First-principles data

Q: What does WC give for rutile manganese(II) fluoride(001) surface [P4₂/mnm] (8.3 Å film) (remark: not the ground state)?
A: The largest atomic spin magnetic moment is 4.479 Bohr magnetons.

Q: What does PBEsol give for WTaS3Se [Pm]?
A: The mean density of states in a window of roughly ±0.4 eV centred on E_F is 0.414 states/eV per atom.

Task: estimate the PBE result for Co3Cu3Sn2 [Pmm2].
Answer: mean density of states in a window of roughly ±0.4 eV centred on E_F 0.885 states/eV per atom, degree of spin polarisation around E_F -42.01 % and largest atomic spin magnetic moment 1.026 Bohr magnetons

Task: estimate the PBE result for Zr₂Rh₂BiSb [R3m].
Answer: bulk modulus B_0 130 GPa

Task: estimate the r2SCAN+rVV10 result for zinc-blende silicon carbide.
Answer: average volume per atom 10.3 Å3/atom
In the lab, SiC (F-43m) shows a volume of 10.35 Å³/atom (diffraction).

Q: What does SevenNet-0 (machine-learned potential) give for Cu₂Ga₂SeS₃ [I4/mmm]?
A: The maximum phonon frequency at Γ (simulation cell) is 198.1 1/cm.

Task: estimate the PBE result for the (010) surface of CoPdSi2 [P21/m] (6.6 Å film).
Answer: computed energy gap 0.00 eV

Task: estimate the PBEsol result for Sc₃Al₂InN₆ [Pmm2].
Answer: bulk modulus B_0 215 GPa

Task: estimate the r2SCAN+rVV10 result for the Cl_Se defect (4-fold site) in a sheet of zirconium triselenide (ZrSe₃) (1 in 24) (remark: doubtful).
Answer: work function φ 5.26 eV

Q: What does r²SCAN give for the V_Mn[0] defect in cesium manganese iodide (CsMnI₃) [P6₃/mmc] (30-atom cell, from the pure elements) (remark: doubtful: it includes the strain energy of another functional's geometry)?
A: The formation energy E_f is 3.34 eV.

Q: What does PBE+D3(BJ) give for the Sc_W defect in WVSe₄ [P6̄m2] (1 in 4)?
A: The mean density of states in a window of roughly ±0.4 eV centred on E_F is 0.505 states/eV per atom, the degree of spin polarisation around E_F is -11.56 %, the total magnetic moment per cell is 3.639 Bohr magnetons and the largest atomic spin magnetic moment is 0.894 Bohr magnetons.

Q: What does LDA give for FeB-type manganese monoboride(001) surface [Pnma] (6.1 Å film)?
A: The work function φ is 4.72 eV.

Q: What does PBEsol give for FeNiPt2 [P4/mmm]?
A: The average volume per atom is 13.2 Å3/atom.

Q: What does PET-MAD-S 1.6+D3(BJ) (machine-learned potential) give for WMoSe₂Te₂ [Pmn2₁]?
A: The bulk modulus B_0 is 40 GPa.

Task: estimate the SevenNet-0 (machine-learned potential) result for the Geᵢ[0] defect in germanium (Ge) (32-atom cell, from the pure elements).
Answer: formation energy E_f 1.58 eV

Task: estimate the r2SCAN+rVV10 result for the V_Te[0] defect (site 4 of 6) in BiSb₃Te₆ [Cm] (30-atom cell).
Answer: computed energy gap between occupied and unoccupied states 0.066 eV